Calculations on Tl2PbMo2O8 (thallium lead molybdenum oxide) (space group No. 166) with r2SCAN yield a lattice constant a of 6.053 Å, a lattice constant c of 21.57 Å, a density of 6.813 g/cm³ and a mean distance to the nearest neighbour of 1.967 Å.

With rev-vdW-DF2, we obtain for PNO2Cl6 (space group No. 12) (remark: doubtful) a lattice constant a of 10.92 Å and a lattice constant c of 5.883 Å.

Calculations on BaSrCa4P2Bi2 (space group No. 107) with HSE06 yield a lattice constant a of 7.580 Å, a lattice constant c of 12.86 Å, a density of 3.887 g/cm³ and a mean distance to the nearest neighbour of 2.923 Å.

With HSE06, we obtain for FeSi-type ruthenium monosilicide (-0.75% biaxial strain parallel to (111)) a lattice constant a of 4.666 Å, a density of 8.444 g/cm³, a mean distance to the nearest neighbour of 2.357 Å, a shortest distance from Si to its first shell of neighbours of 2.353 Å and a longest distance from Si to its first shell of neighbours of 2.920 Å. When unstrained RuSi (P213) is measured, a = 4.701 Å (powder). When unstrained RuSi (cubic, T^4, P213) is measured, the density is 8.3 g/cm³.

Calculations on MgZnO2 (magnesium zinc oxide) (space group No. 156) with r2SCAN yield a lattice constant a of 3.262 Å, a lattice constant c of 5.130 Å, a density of 4.273 g/cm³, a mean distance to the nearest neighbour of 1.972 Å, a shortest distance from Mg to its first shell of neighbours of 1.962 Å and a longest distance from Mg to its first shell of neighbours of 1.980 Å.

With HSE06, we obtain for K2NiF4-type calcium orthosilicate (at 4 GPa) a lattice constant a of 3.541 Å, a lattice constant c of 11.57 Å, a density of 3.941 g/cm³, a mean distance to the nearest neighbour of 1.928 Å, a shortest distance from Si to its first shell of neighbours of 1.771 Å and a longest distance from Si to its first shell of neighbours of 1.800 Å. Experiment gives Ca2SiO4 (K2NiF4 type, I4/mmm) a = 3.564, c = 11.66 Å (synthesized at 22-26 GPa, powder X-ray diffraction). Experiment gives Ca2SiO4 (phase not stated) at ambient pressure a density of 2.97 g/cm³ (293 K, approximate).

With r2SCAN, we obtain for Cu2HgGeSe2Te2 (space group Amm2) (+1.2% uniaxial strain along [100]) a lattice constant a of 8.605 Å, a lattice constant b of 8.495 Å, a lattice constant c of 11.40 Å, a density of 6.486 g/cm³, a mean distance to the nearest neighbour of 2.514 Å and a shortest distance from Cu to its first shell of neighbours of 2.420 Å.

Calculations on BaMgAgGa intermetallic (space group No. 160) (ε_[0001] = +3.6%, uniaxial) with r2SCAN yield a lattice constant a of 4.709 Å, a lattice constant c of 18.21 Å, a density of 4.832 g/cm³, a mean distance to the nearest neighbour of 2.915 Å, a shortest distance from Ag to its first shell of neighbours of 2.743 Å and a longest distance from Ag to its first shell of neighbours of 2.870 Å.

With r2SCAN, we obtain for CsCl-type CuZr a lattice constant a of 3.255 Å, a density of 7.453 g/cm³ and a mean distance to the nearest neighbour of 2.819 Å. In experiments on it, a = 3.262 Å (experimental value quoted from Pearson's handbook). In experiments on CuZr (amorphous), the density is 7.3 g/cm³ (metallic glass).

Calculations on Ag3Au3O4 (space group R-3m) (+1.2% uniaxial strain along [0001]) with r2SCAN yield a lattice constant a of 6.545 Å, a lattice constant c of 13.48 Å, a density of 9.745 g/cm³, a mean distance to the nearest neighbour of 2.023 Å, a shortest distance from Ag to its first shell of neighbours of 2.027 Å and a longest distance from Ag to its first shell of neighbours of 2.027 Å.

Calculations on Ga5N2PAs2 (space group R3m) (-0.8% biaxial strain in the (0001) plane) with r2SCAN yield a lattice constant a of 3.633 Å, a lattice constant c of 45.31 Å, a density of 5.362 g/cm³, a mean distance to the nearest neighbour of 2.156 Å, a shortest distance from P to its first shell of neighbours of 2.289 Å and a longest distance from P to its first shell of neighbours of 2.316 Å.

With r2SCAN, we obtain for YNiGe2 (space group Cmcm) (+2% biaxial strain in the (010) plane) a lattice constant a of 4.184 Å, a lattice constant b of 16.33 Å, a lattice constant c of 4.188 Å, a density of 6.798 g/cm³, a mean distance to the nearest neighbour of 2.509 Å and a shortest distance from Ge to its first shell of neighbours of 2.279 Å.

With PBEsol, we obtain for CoPtCu5 intermetallic (space group No. 8) (+1% biaxial strain parallel to (001)) a lattice constant a of 11.06 Å, a lattice constant b of 2.637 Å, a lattice constant c of 6.194 Å, a density of 11.31 g/cm³, a mean distance to the nearest neighbour of 2.485 Å and a shortest distance from Pt to its first shell of neighbours of 2.531 Å.

With r2SCAN, we obtain for Mg2Sc2Pt3 intermetallic (space group No. 166) (-1.5% biaxial strain parallel to (0001)) a lattice constant a of 4.509 Å, a lattice constant c of 21.79 Å, a density of 9.395 g/cm³, a mean distance to the nearest neighbour of 2.703 Å, a shortest distance from Pt to its first shell of neighbours of 2.683 Å and a longest distance from Pt to its first shell of neighbours of 3.125 Å.

Calculations on Hf3ZrO8 (space group Amm2) (+1% biaxial strain in the (001) plane) with r2SCAN yield a lattice constant a of 3.619 Å, a lattice constant b of 7.236 Å, a lattice constant c of 10.37 Å, a density of 9.225 g/cm³, a mean distance to the nearest neighbour of 2.072 Å and a shortest distance from Zr to its first shell of neighbours of 2.079 Å.

With HSE06, we obtain for CdBH5 (space group No. 15) (-1.5% biaxial strain parallel to (001)) a lattice constant a of 6.652 Å, a lattice constant b of 7.283 Å, a lattice constant c of 6.660 Å, a density of 2.971 g/cm³, a mean distance to the nearest neighbour of 1.401 Å and a shortest distance from Cd to its first shell of neighbours of 1.837 Å.

Calculations on Y4CoNi3Sn2 intermetallic (space group No. 8) with r2SCAN yield a lattice constant a of 7.713 Å, a lattice constant b of 7.551 Å, a lattice constant c of 7.181 Å, a density of 6.826 g/cm³, a mean distance to the nearest neighbour of 2.624 Å and a β of the conventional cell of 105.6 °.

Calculations on Os2O2BrCl3 (space group C2) with r²SCAN+rVV10 yield a lattice constant a of 5.190 Å, a lattice constant b of 11.25 Å, a lattice constant c of 5.193 Å, a density of 6.557 g/cm³, a mean distance to the nearest neighbour of 2.141 Å and a β of the conventional cell of 91.01 °.

With r²SCAN+D3(BJ), we obtain for Cr2S3Se (space group No. 156) a lattice constant a of 3.074 Å, a lattice constant c of 12.37 Å, a density of 4.580 g/cm³ and a mean distance to the nearest neighbour of 2.301 Å.

Calculations on mercury(II) selenide (space group No. 154) (ε_[1-100] = +2.4%, uniaxial) with HSE06 yield a lattice constant a of 4.602 Å, a lattice constant c of 9.907 Å, a density of 7.779 g/cm³, a mean distance to the nearest neighbour of 2.489 Å, a shortest distance from Hg to its first shell of neighbours of 2.487 Å and a longest distance from Hg to its first shell of neighbours of 2.493 Å. As measured, unstrained HgSe (tiemannite, F-43m) has a density of 8.24 g/cm³ (calculated from X-ray cell).

Calculations on CoHfF6 (space group R-3) with PBEsol yield a lattice constant a of 5.641 Å, a lattice constant c of 13.85 Å, a density of 4.587 g/cm³ and a mean distance to the nearest neighbour of 1.993 Å.

With r2SCAN, we obtain for CaCoGe (space group P4/nmm) (at 6 GPa) a lattice constant a of 3.966 Å, a lattice constant c of 6.602 Å, a density of 5.491 g/cm³, a mean distance to the nearest neighbour of 2.543 Å and a shortest distance from Co to another atom of 2.351 Å.

With r2SCAN, we obtain for BaZnPb2 intermetallic (space group No. 139) (ε_[110] = +0.5%, uniaxial) a lattice constant a of 5.206 Å, a lattice constant c of 17.78 Å, a density of 8.505 g/cm³, a mean distance to the nearest neighbour of 3.302 Å, a shortest distance from Ba to its first shell of neighbours of 3.278 Å and a longest distance from Ba to its first shell of neighbours of 3.814 Å.

Calculations on Pd7Pb intermetallic (space group No. 225) (at 6 GPa) with r2SCAN yield a lattice constant a of 7.887 Å, a density of 12.89 g/cm³, a mean distance to the nearest neighbour of 2.789 Å, a shortest distance from Pb to its first shell of neighbours of 2.789 Å, a longest distance from Pb to its first shell of neighbours of 2.789 Å and a change in volume of -3.279 %.

Calculations on Ti3Co3RuAl (space group C2221) with PBEsol yield a lattice constant a of 5.888 Å, a lattice constant b of 11.83 Å, a lattice constant c of 5.882 Å, a density of 7.271 g/cm³, a mean distance to the nearest neighbour of 2.513 Å and a shortest distance from Co to its first shell of neighbours of 2.483 Å.

Calculations on NbMo2SiC4 (space group P3m1) (P3m1 order with 30% unlike pairs) with r2SCAN (remark: doubtful) yield a lattice constant a of 3.238 Å and a lattice constant c of 22.15 Å.

With HSE06+D3, we obtain for C18H8N4O2 (space group No. 12) (at 6 GPa) a lattice constant a of 9.819 Å, a lattice constant b of 15.47 Å, a lattice constant c of 3.409 Å, a density of 2.003 g/cm³, a mean distance to the nearest neighbour of 1.195 Å and a shortest distance from O to its first shell of neighbours of 1.228 Å. In experiments on C18H8N4O2 (C2/m), a = 10.591, b = 16.035, c = 3.802 Å (296 K, X-ray diffraction, on the paper's own axes).

With r²SCAN+rVV10, we obtain for 2H-tungsten(IV) telluride (space group No. 194) a lattice constant a of 3.545 Å, a lattice constant c of 14.24 Å, a density of 9.407 g/cm³, a mean distance to the nearest neighbour of 2.726 Å, a shortest distance from W to its first shell of neighbours of 2.726 Å and a longest distance from W to its first shell of neighbours of 2.726 Å. In experiments on WTe2 (Pmn21), the density is 9.43 g/cm³.

Calculations on CuO2F (space group No. 20) with r²SCAN+D3(BJ) (remark: doubtful) yield a lattice constant a of 5.690 Å.

With r2SCAN, we obtain for Nb2WRu4Co intermetallic (space group No. 12) a lattice constant a of 7.535 Å, a lattice constant b of 7.852 Å, a lattice constant c of 5.422 Å, a density of 11.94 g/cm³, a mean distance to the nearest neighbour of 2.711 Å and a β of the conventional cell of 133.7 °.

Calculations on POCl3 (space group No. 31) (at 3 GPa) with HSE06+D3 yield a lattice constant a of 8.988 Å, a lattice constant b of 5.604 Å, a lattice constant c of 4.573 Å, a density of 2.211 g/cm³, a mean distance to the nearest neighbour of 1.760 Å and a shortest distance from P to its first shell of neighbours of 1.452 Å.

With r2SCAN, we obtain for Rb3CrTe4 (rubidium chromium telluride) (space group No. 217) a lattice constant a of 8.748 Å, a density of 4.062 g/cm³, a mean distance to the nearest neighbour of 2.919 Å, a shortest distance from Cr to its first shell of neighbours of 2.527 Å and a longest distance from Cr to its first shell of neighbours of 2.527 Å.